Simulation summary

[DFT (r2SCAN)] WMoS4, sheet: CBM depth below vacuum = 4.24 eV
[DFT-PBEsol] TaNi3 [Pmmn]: D(E) averaged from about 0.2 eV below to about 0.2 eV above E_F = 0.616 states/eV per atom
[rev-vdW-DF2] monoclinic Al2B4N5P [Cm], +1.6% biaxial strain in the (001) plane, other dimensions held: E_strained − E_unstrained = 8.614 meV atom⁻¹, mean in-plane normal stress in the tension-positive convention = 7.305 GPa
[PBEsol+D3] hexagonal HgS [P63mc]: cell volume per atom = 24.7 Å³ per atom; vs measured: HgS (F-43m): volume 25.05 Å³/atom (diffraction)